First-principles data

PBE0@PBE predicts that ZrSi5N8 (R-3m) has a calculated band gap of 3.71 eV.

GGA-PBEsol predicts that PrBi2O4Cl (P4/mmm) has a density of states within about 0.2 eV of the Fermi level of 1.060 states/eV per atom, a spin polarisation near the Fermi level of 96.77 % and a largest spin moment on one atom of 1.743 μB.

GGA-PBEsol predicts that ferroelectric LiTaO$_{3}$ (R3c) (-1.6% strain applied along the [0001] axis) has a calculated band gap of 3.84 eV. In the lab, unstrained LiTaO3 (R3c) shows a band gap of 4.7 eV.

Stillinger-Weber (force field) gives zinc-blende ZnS (F$\bar{4}$3m) ((001)-plane biaxial strain: -1%) (remark: without LO-TO splitting) a top optical phonon of 477 cm-1. When unstrained ZnS (F-43m) is measured, the highest zone-centre phonon is 277 cm⁻¹ (Raman scattering at room temperature).

PET-MAD-S 1.6 (machine-learned potential) gives TiSiC2 (P63mc) a shear modulus (Hill average) of 102.4 GPa, a Young's modulus (Hill average) of 257.8 GPa, an elastic constant C11 of 347.8 GPa, an elastic constant C12 of 98.54 GPa, an elastic constant C13 of 84.34 GPa and an elastic constant C33 of 368.7 GPa.

PBEsol+D3(BJ) gives portlandite (CaH$_{2}$O$_{2}$) ((0001)-plane biaxial strain: +1.5%) a mean electron mass of 0.47 m_e.

GGA-PBEsol predicts that pyrophanite (MnTiO3) (R-3) (-1.5% biaxial strain in the (0001) plane) has a lattice constant a of 5.002 Å, a lattice constant c of 14.29 Å, a density of 4.854 g/cm³, a mean distance to the nearest neighbour of 1.911 Å, a shortest distance from Ti to its first shell of neighbours of 1.878 Å and a longest distance from Ti to its first shell of neighbours of 2.075 Å. Measurements on unstrained MnTiO3 (R-3) find a density of 4.55 g/cm³. Measurements on unstrained MnTiO3 (pyrophanite, ilmenite type, R-3) find a = 5.155, c = 14.18 Å (298 K, X-ray diffraction).

GGA-PBEsol predicts that GeSi5C6 (P3m1) has a calculated smallest direct gap of 2.989 eV.

MACE-MPA-0 (machine-learned potential) predicts that zinc-blende AlP (remark: without LO-TO splitting) has a top optical phonon of 417 cm-1. In the lab, it shows a zone-centre TO phonon of 54.5 meV (zincblende).

PET-OMat-S (machine-learned potential) gives RbTlBr4 (P21/c) a volume of 39.6 Å³/atom.

WC gives LiInO$_{2}$ (P6$_{3}$/mmc) (P = 4 GPa) an enthalpy relative to the P-6m2 structure of 57.10 meV/atom.

GGA-PBEsol gives NbAg (Pm-3m) a volume of 17.4 Å³/atom.

PET-MAD-S 1.6 (machine-learned potential) gives Ge5Si3 (Cm) (+3% biaxial strain in the (001) plane) a volume of 22.6 Å³/atom.

GGA-PBEsol gives FeCo3Ni2 (P3m1) (remark: doubtful) a net moment of 1.36 μB/atom.

GGA-PBEsol gives TaNb$_{3}$C$_{2}$N$_{2}$ (I4/mmm) ((001)-plane biaxial strain: -0.5%) a density of states within about 0.2 eV of the Fermi level of 0.402 states/eV per atom, an energy relative to the unstrained cell of 1.399 meV/atom and a mean in-plane stress, positive in tension of -4.215 GPa.

MACE-MPA-0 (machine-learned potential) predicts that MgSnSi$_{2}$O$_{7}$ (C2) has an energy of formation of -2.64 eV/atom.